Simulation summary

cinnabar-type cadmium telluride (P3121, trigonal) by HSE -> volume per atom 31 Å3/atom [experiment: CdTe (F-43m): volume = 34.01 Å³/atom (diffraction)]
MgHg2Zn3S6 (P3m1), at 1 GPa by GGA-PBEsol -> volume per atom 21 Å3/atom
monoclinic Mg2Ge2PSb3 (C2, monoclinic) by optB86b-vdW -> volume per atom 29 Å3/atom
monoclinic ZrTiHfS6 (Cm, monoclinic) by r2SCAN+rVV10 -> volume per atom 22 Å3/atom
tetragonal HfV2N (P4/nmm, tetragonal) by r2SCAN+D3(BJ) -> volume per atom 13 Å3/atom
β-silicon carbide, biaxially strained by +0.5% in the (110) plane by AM05 -> volume per atom 10 Å3/atom [experiment: unstrained SiC (F-43m): volume = 10.35 Å³/atom (diffraction)]
Ca2AuCuP2 (P-6m2), +0.5% biaxial strain in the (10-10) plane by r²SCAN -> volume per atom 20 Å3/atom
rhombohedral AlGaSnI6 (R3, rhombohedral) by r2SCAN+D3(BJ) -> volume per atom 41 Å3/atom
orthorhombic Ir2RhAl3 (Cmmm, orthorhombic), biaxially strained by +1% in the (001) plane by GGA-PBEsol -> volume per atom 13 Å3/atom
cubic BeO2 (beryllium peroxide) (Pa-3, cubic), biaxially strained by +2% in the (001) plane by r²SCAN -> volume per atom 7 Å3/atom
Ni7Ge (Fm-3m), +2.4% biaxial strain in the (001) plane by r²SCAN -> volume per atom 11 Å3/atom
tetragonal ScPd2Ga (P4/mmm, tetragonal) by HSE12 -> volume per atom 16 Å3/atom [experiment: ScPd2Ga (Fm-3m): volume = 15.97 Å³/atom (diffraction)]